DFT results

According to HSE06, Cs₂UO₄ (caesium uranate) [Cmmm] (+2% [100] uniaxial strain) has a cell volume per atom of 27.1 Å^3/atom. According to r²SCAN, Nb₃C₄ [Immm] has a cell volume per atom of 10.4 Å^3/atom. According to TM, Ta₂RhPt [Cmmm] has a cell volume per atom of 15.8 Å^3/atom. At the r²SCAN level, RbLiZrF₆ [P312] shows a cell volume per atom of 17.0 Å^3/atom. According to r²SCAN, Au₉Zn₂Cu [Cmmm] has a cell volume per atom of 16.4 Å^3/atom. According to MACE-MPA-0 (machine-learned potential), WAu₂ [P6/mmm] has a cell volume per atom of 16.7 Å^3/atom. According to PET-OMat-S (machine-learned potential), Sc4RuFe [I422] (at 4 GPa) has a cell volume per atom of 18.5 Å^3/atom. At the MS0 level, Hf3Zr3RhSb2 [P-62m] shows a cell volume per atom of 21.1 Å^3/atom. According to MACE-MPA-0 (machine-learned potential), SrGeN2O8 [C2/m] has a cell volume per atom of 11.7 Å^3/atom. According to r2SCAN+rVV10, Sb₂AgTe₄ [P3m1] has a cell volume per atom of 31.5 Å^3/atom. At the r2SCAN+D3(BJ) level, NbPt₄Se₈Te₂ [P3m1] (biaxially strained by +2.4% in the (0001) plane) shows a cell volume per atom of 22.5 Å^3/atom. At the vdW-DF-C09 level, CdHgMgTe3 [I4mm] (at 1 GPa) shows a cell volume per atom of 26.8 Å^3/atom. At the LDA level, BaAg2SnSe3Te [P1] (-2% biaxial strain in the (001) plane) shows a cell volume per atom of 26.7 Å^3/atom. At the GGA-PBEsol level, Ni2Ge3Si [Aem2] (at 4.5 GPa) shows a cell volume per atom of 13.8 Å^3/atom. At the r²SCAN level, LiMgPdSn [P4/nmm] shows a cell volume per atom of 17.2 Å^3/atom. Experimentally, LiMgPdSn (F-43m) has a volume of 16.54 Å³/atom (diffraction). According to r²SCAN, Au₂AgSn₆ [C2/m] has a cell volume per atom of 24.2 Å^3/atom. At the GGA-PBEsol level, CaMn₂O₅ [Pmmn] (+1% [001] uniaxial strain) shows a cell volume per atom of 10.4 Å^3/atom. According to r²SCAN, body-centered cubic elemental ruthenium has a cell volume per atom of 14.0 Å^3/atom. Experimentally, Ru (P63/mmc) has a volume of 13.57 Å³/atom (diffraction). At the PET-OMat-S (machine-learned potential) level, Mg4Ag2Au4InPb [P2/m] shows a cell volume per atom of 19.7 Å^3/atom. According to r²SCAN, Ba₃Cu₄Sb₄ [C2/m] (pressure: 4 GPa) has a cell volume per atom of 25.1 Å^3/atom. According to r²SCAN, Rh₈Ir [I4/mmm] (pressure: 4 GPa) has a cell volume per atom of 13.6 Å^3/atom. At the r²SCAN level, Ni3P [I-4] (-1.2% uniaxial strain along [001]) shows a cell volume per atom of 10.6 Å^3/atom. Experimentally, unstrained Ni3P (I-4) has a volume of 10.98 Å³/atom (diffraction). According to MACE-MPA-0+D3(BJ) (machine-learned potential), C₂H₄O₂SSe [Pc] has a cell volume per atom of 13.2 Å^3/atom. In the lab, C2H4O2SSe (Pc) shows a volume of 11.87 Å³/atom (173 K, diffraction). At the r2SCAN+D3(BJ)-ATM level, C₅H₁₀N₁₀O₂ [P1̄] shows a cell volume per atom of 10.2 Å^3/atom. When it is measured, the volume is 10.41 Å³/atom (100 K, diffraction). At the GGA-PBEsol level, MgZn₂SeTe₂ [Immm] shows a cell volume per atom of 22.2 Å^3/atom. At the r²SCAN level, PbB2O4 [Cccm] shows a cell volume per atom of 11.2 Å^3/atom. According to GGA-PBEsol, α-CTa2 [P-3m1] (at 5 GPa) has a cell volume per atom of 13.4 Å^3/atom. When CTa2 (P-3m1) at ambient pressure is measured, the volume is 13.77 Å³/atom (293 K, diffraction). According to r²SCAN, Na₃TaSe₄ [I4̄2m] has a cell volume per atom of 32.0 Å^3/atom. According to GGA-PBEsol, Sr₂Hg₂InGa₅ [C2] has a cell volume per atom of 22.7 Å^3/atom. According to GGA-PBEsol, SrAg₂GeO₄ [I222] has a cell volume per atom of 14.4 Å^3/atom. According to EAM (force field), epsilon-elemental iron (+1% [11̄00] uniaxial strain) has a cell volume per atom of 12.4 Å^3/atom. In experiments on unstrained Fe (Im-3m), the volume is 11.78 Å³/atom (298 K, diffraction). At the rVV10 level, NpO₂F₂ (neptunyl difluoride) [R3̄m] (+2% [112̄0] uniaxial strain) shows a cell volume per atom of 15.5 Å^3/atom.